DFT results

[hybrid DFT (HSE06)] BiAcO₃ (P2₁/c): calculated least direct gap = 2.66 eV
[hybrid DFT (HSE06)] AgCuS (Cmcm): calculated least direct gap = 1.20 eV, calculated band gap with spin-orbit coupling = 1.20 eV, density = 5.86 g/cm³, energy above competing phases = -7 meV/atom [experiment: density 6.26 g/cm³ (stromeyerite); AgCuS (room-temperature orthorhombic (beta), Cmc21): band gap 0.9 eV (optical diffuse reflectance)]
[r2SCANh] Cd₃Mg₈PbS₁₂ (P1): calculated least direct gap = 3.10 eV, calculated band gap with spin-orbit coupling = 2.68 eV, density = 3.23 g/cm³, energy above competing phases = 55 meV/atom
[hybrid DFT (HSE06)] gasparite-(La) (lanthanum orthoarsenate): calculated least direct gap = 6.51 eV, calculated band gap with spin-orbit coupling = 6.41 eV, density = 5.53 g/cm³, energy above competing phases = -168 meV/atom
[hybrid DFT (HSE06)] chalcopyrite magnesium silicon arsenide (I4̄2d): calculated least direct gap = 1.80 eV [experiment: band gap 1.83 eV]
[hybrid DFT (HSE06)] AlYSe₃ (Cmc2₁): calculated least direct gap = 2.73 eV
[hybrid DFT (HSE06)] ordered Cd₀.₈Zn₀.₂Te (I4̄): calculated least direct gap = 1.68 eV, calculated band gap with spin-orbit coupling = 1.38 eV [experiment: Cd0.8Zn0.2Te (alloy, F-43m): optical gap 1.57 eV (300 K, transmission cut-on energy, optical transmission); Cd0.8Zn0.2Te (alloy, F-43m): band gap 1.57 eV (300 K, optical transmission cut-on)]
[hybrid DFT (HSE06)] MgTa2N4 (Cmcm): calculated least direct gap = 1.84 eV
[r2SCAN+rVV10] MgLi₄Sb₂ (R3̄m): calculated least direct gap = 1.24 eV, calculated band gap with spin-orbit coupling = 0.28 eV
[hybrid DFT (HSE06)] Pb₄GeTe₅ (R3̄m): calculated least direct gap = 0.97 eV
[HSE06+D3] chalcopyrite LISe: calculated least direct gap = 2.72 eV, calculated band gap with spin-orbit coupling = 2.59 eV, density = 4.70 g/cm³, energy above competing phases = -46 meV/atom [experiment: LiInSe2 (Pna21): band gap 2.85 eV; LiInSe2 (orthorhombic, Pna21): band gap 2.86 eV (direct), density 4.47 g/cm³]
[hybrid DFT (HSE06)] InMg₂PN₄ (Pmn2₁): calculated least direct gap = 3.24 eV, calculated band gap with spin-orbit coupling = 3.22 eV
[hybrid DFT (HSE06)] Na2NbI6 (P321): calculated least direct gap = 1.09 eV
[hybrid DFT (HSE06)] NbNiLiO₄ (P4₁22): calculated least direct gap = 4.76 eV, density = 4.80 g/cm³, energy above competing phases = 23 meV/atom
[hybrid DFT (HSE06)] ZrSnO4 (P2/c): calculated least direct gap = 5.40 eV, calculated band gap with spin-orbit coupling = 5.24 eV
[hybrid DFT (HSE06)] CaTaO2N (Pmc21): calculated least direct gap = 2.74 eV [experiment: CaTaO2N (perovskite, Pnma): optical gap 2.4 eV (powder, 298 K, diffuse reflectance onset)]
[hybrid DFT (HSE06)] orthorhombic zinc monoantimonide: calculated least direct gap = 0.95 eV, calculated band gap with spin-orbit coupling = 0.56 eV [experiment: band gap 0.5 eV (orthorhombic, indirect)]
[hybrid DFT (HSE06)] antimony oxysulfide (P4/nmm): calculated least direct gap = 0.47 eV
[hybrid DFT (HSE06)] CuLaBaSe₃ (Pnma): calculated least direct gap = 1.95 eV, calculated band gap with spin-orbit coupling = 1.85 eV
[hybrid DFT (HSE06)] ε-Ag2V4O11 (C2/m): calculated least direct gap = 2.50 eV, density = 4.74 g/cm³, energy above competing phases = 25 meV/atom
[hybrid DFT (HSE06)] MnAs₂O₆ (P3̄1m): calculated least direct gap = 3.76 eV
[r2SCANh] Lu6In5GaO18 (Cm): calculated least direct gap = 3.42 eV, calculated band gap with spin-orbit coupling = 3.26 eV, density = 8.34 g/cm³, energy above competing phases = 28 meV/atom
[hybrid DFT (HSE06)] calcium nitride fluoride (R3̄m): calculated least direct gap = 3.10 eV
[r2SCANh] LiGeSbTe₃ (P1): calculated least direct gap = 0.82 eV, calculated band gap with spin-orbit coupling = 0.74 eV, density = 5.50 g/cm³, energy above competing phases = 34 meV/atom
[hybrid DFT (HSE06)] stannite Cu2CdSiTe4 (I-42m): calculated least direct gap = 1.32 eV, calculated band gap with spin-orbit coupling = 1.06 eV
[HSEsol] Ga₂PbTe₂Se₂ (Pccn), NM calculation: calculated least direct gap = 1.96 eV, density = 6.27 g/cm³
[hybrid DFT (HSE06)] MgSb2O6 (P42/mnm): calculated least direct gap = 3.20 eV [experiment: optical gap 4.05 eV (the middle of three measurements from 3.86 to 4.3 eV, at an unstated temperature)]
[hybrid DFT (HSE06)] CrMgLa₂O₆ (P1̄): calculated least direct gap = 2.45 eV, calculated band gap with spin-orbit coupling = 2.45 eV
[hybrid DFT (HSE06)] lithium orthotellurate (R3̄): calculated least direct gap = 5.78 eV, calculated band gap with spin-orbit coupling = 5.51 eV, density = 3.46 g/cm³, energy above competing phases = 62 meV/atom
[hybrid DFT (HSE06)] chalcopyrite silver aluminium telluride: calculated least direct gap = 2.12 eV [experiment: band gap 2.27 eV (chalcopyrite, direct)]
[hybrid DFT (HSE06)] C₆H₁₄O₄N₄S (C2/c): calculated least direct gap = 6.43 eV
[hybrid DFT (HSE06)] rock-salt calcium sulphide: calculated least direct gap = 4.32 eV, density = 2.59 g/cm³, energy above competing phases = -379 meV/atom [experiment: smallest direct gap 5.3 eV, density 2.602 g/cm³ (rock salt, 298 K, X-ray density)]